Computed values

Task: estimate the LDA (VWN) result for Re2Sn2S7Se in P3m1.
Answer: density of states within about 0.4 eV of the Fermi level 0.552 states/eV per atom, spin polarisation near the Fermi level 14.06 % and largest spin moment on one atom 0.608 μB

Q: What does DFT-r2SCAN give for MoW2SiC4 in P3m1 (-3% (0001) biaxial strain, out-of-plane dimension fixed)?
A: The density of states within about 0.4 eV of the Fermi level is 0.452 states/eV per atom and the mean in-plane stress, positive in tension is -17.58 GPa.

Q: What does DFT-r2SCAN give for Au4V in C2/m (+3% (100) biaxial strain, out-of-plane dimension fixed)?
A: The density of states within about 0.4 eV of the Fermi level is 0.448 states/eV per atom, the largest spin moment on one atom is 2.541 μB, the energy relative to the unstrained cell is 26.72 meV/atom and the mean in-plane stress, positive in tension is 7.626 GPa.
Experimentally, unstrained Au4V (I4/m) has an ordered moment of 1 μB (for V, pulsed-field magnetization).

Task: estimate the MGGAC result for Al3Ti6C2N in P6322 ((0001) plane strained biaxially by +0.75%).
Answer: density of states within about 0.4 eV of the Fermi level 0.375 states/eV per atom

Task: estimate the LDA+SOC result for USbBi in P4/nmm (+3.6% biaxial strain in the (001) plane).
Answer: density of states within about 0.4 eV of the Fermi level 1.839 states/eV per atom, largest spin moment on one atom 1.532 μB and largest orbital moment on one atom, in size 2.953 μB

Q: What does GFN1-xTB (tight binding) give for ReNb2ZrS8 in P3m1 (remark: doubtful: it relaxed to a cell whose proportions differ from the given one's by over 8%)?
A: The density of states within about 0.4 eV of the Fermi level is 0.813 states/eV per atom.

Task: estimate the DFT-r2SCAN result for AlMo5Nb6 in Immm.
Answer: density of states within about 0.4 eV of the Fermi level 0.616 states/eV per atom

Task: estimate the DFT-PBEsol result for Ag6Ti2HfMg3 in Cmmm.
Answer: density of states within about 0.4 eV of the Fermi level 0.716 states/eV per atom, spin polarisation near the Fermi level 4.93 % and largest spin moment on one atom 0.768 μB

Task: estimate the BEEF-vdW result for Sn2Au3Co3 in Pm.
Answer: density of states within about 0.4 eV of the Fermi level 0.970 states/eV per atom and largest spin moment on one atom 1.171 μB

Task: estimate the DFT-r2SCAN result for InB6As3Sb4 in R3m.
Answer: density of states within about 0.4 eV of the Fermi level 0.147 states/eV per atom

Task: estimate the DFT-PBEsol result for Cu2Fe in Fmmm ((001) plane strained biaxially by +1.5%) (remark: not the ground state).
Answer: density of states within about 0.4 eV of the Fermi level 1.281 states/eV per atom, largest spin moment on one atom 2.129 μB, energy relative to the unstrained cell 2.271 meV/atom and mean in-plane stress, positive in tension 1.769 GPa

Q: What does r2SCAN+rVV10 give for C8H7Cl4N2O2 in P21/m (under an applied pressure of 3 GPa)?
A: The density of states within about 0.4 eV of the Fermi level is 0.038 states/eV per atom.

Task: estimate the DFT-PBEsol result for Cu2V3Ta in C2/m.
Answer: density of states within about 0.4 eV of the Fermi level 0.887 states/eV per atom and energy relative to the Amm2 order -1.614 meV/atom

Q: What does r2SCAN+SOC give for Pd15Nb2HfSi3 in Cmmm?
A: The density of states within about 0.4 eV of the Fermi level is 0.590 states/eV per atom.

Q: What does DFT-PBEsol give for Al2Ga4N3AsP2 in R3 ((0001) plane strained biaxially by +0.8%)?
A: The density of states within about 0.4 eV of the Fermi level is 0.087 states/eV per atom, the energy relative to the unstrained cell is 1.388 meV/atom and the mean in-plane stress, positive in tension is 1.809 GPa.

Q: What does MS1 give for Al2TaTi3N2 in P-3m1 (uniaxially strained by -1.5% along [11-20], zero transverse strain)?
A: The density of states within about 0.4 eV of the Fermi level is 0.352 states/eV per atom.